Task: estimate the r²SCAN result for rhombohedral magnesium hafnium nitride (MgHf$_3$N$_4$) in R$\bar{3}$m.
Answer: B$_0$ 233 GPa

Task: estimate the r²SCAN result for orthorhombic Sc$_2$Pt intermetallic in Pnma.
Answer: B$_0$ 97 GPa

Q: What does r²SCAN give for Pd2Ag in I4/mmm?
A: The B$_0$ is 154 GPa.

Task: estimate the r²SCAN+rVV10 result for rhombohedral CdGa$_4$P$_4$S in R3m.
Answer: B$_0$ 84 GPa

Q: What does r²SCAN+rVV10 give for tetragonal lithium barium magnesium antimonide (Li$_3$Ba$_2$MgSb$_4$) in P$\bar{4}$m2?
A: The B$_0$ is 40 GPa.

Q: What does r²SCAN give for hexagonal UIrAl intermetallic in P$\bar{6}$2m?
A: The B$_0$ is 146 GPa.

Task: estimate the r²SCAN result for hexagonal praseodymium silver germanide (PrAgGe) in P6$_3$mc.
Answer: B$_0$ 79 GPa

Task: estimate the r²SCAN result for Ta6SnSb in Pm-3.
Answer: B$_0$ 196 GPa

Task: estimate the r²SCAN result for monoclinic La$_5$Ru$_2$ intermetallic in C2/c.
Answer: B$_0$ 40 GPa

Task: estimate the r²SCAN result for orthorhombic Sc$_5$SbS$_4$ in Immm.
Answer: B$_0$ 95 GPa

Task: estimate the r²SCAN+rVV10 result for rhombohedral lead tin telluride (PbSn$_4$Te$_5$) in R$\bar{3}$m.
Answer: B$_0$ 46 GPa

Task: estimate the r²SCAN+rVV10 result for orthorhombic CdZn$_2$Te$_2$S in Cmc2$_1$.
Answer: B$_0$ 56 GPa

Q: What does r²SCAN give for monoclinic hafnium zirconium carbide (HfZr$_2$C$_2$) in C2/c?
A: The B$_0$ is 170 GPa.

Task: estimate the r²SCAN+rVV10 result for monoclinic Ca$_4$NF$_5$ in P2/m.
Answer: B$_0$ 85 GPa

Q: What does r²SCAN+rVV10 give for FeB-type thorium monosilicide?
A: The B$_0$ is 101 GPa.

Q: What does r²SCAN+rVV10 give for tetragonal AgAl$_3$As$_2$Se$_2$ in P$\bar{4}$m2?
A: The B$_0$ is 69 GPa.

Q: What does r²SCAN+rVV10 give for Hf2Ga in I4/mcm?
A: The B$_0$ is 128 GPa.

Q: What does r²SCAN give for triclinic gallium aluminum tungsten nitride (Ga$_7$Al$_{24}$WN$_{32}$) in P1?
A: The B$_0$ is 206 GPa.

Task: estimate the r²SCAN+rVV10 result for RbCuTe3 in P21/c.
Answer: B$_0$ 19 GPa

Task: estimate the r²SCAN result for orthorhombic CoPd$_2$ intermetallic in Immm.
Answer: B$_0$ 174 GPa

Q: What does GGA-PBEsol give for Zr15N16 in P-1?
A: The B$_0$ is 253 GPa.

Q: What does r²SCAN give for tetragonal CuAu$_6$Zn$_2$ intermetallic in P4$_2$/mnm?
A: The B$_0$ is 146 GPa.

Task: estimate the r²SCAN result for tetragonal rubidium nickel sulfide (RbNi$_2$S$_2$) in I4/mmm.
Answer: B$_0$ 48 GPa

Q: What does r²SCAN give for cubic manganese mononitride in F$\bar{4}$3m?
A: The B$_0$ is 157 GPa.
Measurements on MnN (I4/mmm) find a bulk modulus of 173 GPa (powder, X-ray diffraction in a diamond anvil cell).